Task: estimate the MACE-MPA-0 (machine-learned potential) result for SnZr3O8 in P-43m.
Answer: shear modulus (Hill average) 44.89 GPa, Young's modulus (Hill average) 126.1 GPa, elastic constant C11 344.9 GPa, elastic constant C12 157.6 GPa, elastic constant C44 26.08 GPa and Poisson's ratio (Hill average) 0.405

Task: estimate the HSE06 result for the Zn4BeS5(11-20) surface in R3m (d_slab = 5.6 Å).
Answer: ionization energy 6.8 eV

Task: estimate the r2SCAN+D4 result for a sheet of B2S2O9 in C2 (3 layers).
Answer: electron affinity 2.1 eV

Q: What does HSE12+SOC give for the AlBaSiF(101) surface in P4/nmm (d_slab = 11.5 Å)?
A: The calculated band gap is 0.4 eV.

Task: estimate the PBEsol result for a neutral Rh antisite on the Mn site in Rh2MnTi in P4/mmm (32-atom cell, chemical potentials of the pure elements).
Answer: formation energy 0.7 eV

Q: What does r2SCAN give for Si replacing Ga (8-fold site) in Ga3NiPt4Y2 in C222 (1 out of 9)?
A: The density of states within about 0.4 eV of the Fermi level is 0.533 states/eV per atom.

Q: What does PET-OMAD-S (machine-learned potential) give for the (11-20) surface of La2AuZnSi2 in P-6m2 (8.5 Å film)?
A: The surface energy is 1.1 J/m².

Task: estimate the HSE06 result for Hg2NaRbBr6 in R-3.
Answer: formation energy -1.1 eV per atom

Task: estimate the r2SCAN result for the FeCa2N2(001) surface in C2/m (d_slab = 11.2 Å) (remark: not the ground state).
Answer: surface energy 1.2 J/m²

Q: What does r2SCAN give for spinel Ga2MgO4?
A: The volume is 10 Å³ per atom.

Task: estimate the r2SCAN result for Mo replacing vanadium (13-fold site) in V2P in Pnma (1 out of 16).
Answer: density of states within about 0.4 eV of the Fermi level 0.766 states/eV per atom

In experiments on CdZn3Se4 (alloy, F-43m), the band gap is 2.46 eV (film, 15 K, photoluminescence).
Task: estimate the HSE06 result for a neutral Zn vacancy (site 1 of 3) in CdZn3Se4 in R3m (32-atom cell) (remark: doubtful: the moment doesn't fit the electron count, so bands are partly filled on this k-mesh).
Answer: calculated widest gap near the Fermi level 1.620 eV, calculated gap between filled and empty levels 0.000 eV, net spin moment of the cell 1.399 μB and largest spin moment on one atom 0.279 μB

Q: What does M11-L give for Cd replacing Cu in khatyrkite (CuAl2) (with 25% cadmium)?
A: The density of states within about 0.4 eV of the Fermi level is 0.299 states/eV per atom.

Q: What does rVV10 give for As2SO in P-1?
A: The volume is 21 Å³ per atom.

Q: What does DD-r2SCANH give for ZnSnS2 in P6_3mc?
A: The calculated widest gap near the Fermi level is 1.230 eV and the calculated gap between filled and empty levels is 1.230 eV.

Q: What does rMS-RPBEl give for Ru substituting for Ir in IrSb in P63/mmc (1 in 24) (remark: doubtful: it includes the strain energy of another functional's geometry)?
A: The substitution energy is 0.2 eV.